Simulation summary

PBE run on InSbS2 [P-6m2] (remark: without LO-TO splitting) finished: ω_max(Γ) = 276 cm-1
PBEsol run on GeSe, sheet, on the lattice of GeS (remark: without LO-TO splitting) finished: ω_max(Γ) = 222 cm-1
RPBE run on Sc3LaB [Pm-3m] (remark: without LO-TO splitting) finished: ω_max(Γ) = 381 cm-1
MACE-MPA-0 (machine-learned potential) run on Ba3Ti2SnO9 [P4/mmm] (remark: without LO-TO splitting) finished: ω_max(Γ) = 653 cm-1
MEAM (force field) run on FePd [Pm-3m, cubic] (remark: not the ground state; without LO-TO splitting) finished: ω_max(Γ) = 244 cm-1
SevenNet-0 (machine-learned potential) run on ordered Ga0.5In0.5BN2 [Cm, monoclinic] (remark: without LO-TO splitting) finished: ω_max(Γ) = 868 cm-1
CHGNet 0.3.0 (machine-learned potential) run on C15 CaAl2 [Fd-3m] (remark: without LO-TO splitting) finished: ω_max(Γ) = 304 cm-1
revPBE run on NiSi2 [Fm-3m, cubic], -3% uniaxial strain along [001], other dimensions held (remark: without LO-TO splitting) finished: ω_max(Γ) = 354 cm-1
SevenNet-l3i5 (machine-learned potential) run on GdGa3O6 [R3, rhombohedral] (remark: without LO-TO splitting) finished: ω_max(Γ) = 630 cm-1
r²SCAN run on LiBGeO4 [I-4, tetragonal] (remark: without LO-TO splitting) finished: ω_max(Γ) = 924 cm-1
PBE run on BaCa2PbO [P4/mmm, tetragonal] (remark: without LO-TO splitting) finished: ω_max(Γ) = 282 cm-1
LDA run on α′-CoFe, at 1.5 GPa (remark: without LO-TO splitting) finished: ω_max(Γ) = 239 cm-1
r²SCAN run on TaWSi4 [Cmmm, orthorhombic], -2.25% uniaxial strain along [001] (remark: without LO-TO splitting) finished: ω_max(Γ) = 414 cm-1
MACE-MPA-0 (machine-learned potential) run on TiVC2 [P4/mmm, tetragonal] (remark: without LO-TO splitting) finished: ω_max(Γ) = 607 cm-1
PBE run on ordered Sn0.25Si0.25Ge0.5 [Pmm2, orthorhombic], at 3 GPa (remark: without LO-TO splitting) finished: ω_max(Γ) = 367 cm-1
MACE-MPA-0 (machine-learned potential) run on SiGe [Pm], -3% uniaxial strain along [001], other dimensions held (remark: without LO-TO splitting) finished: ω_max(Γ) = 430 cm-1 [lab value: Si0.5Ge0.5 (diamond-type random alloy, Fd-3m): highest zone-centre phonon 490 cm⁻¹ (film, 300 K, Raman scattering)]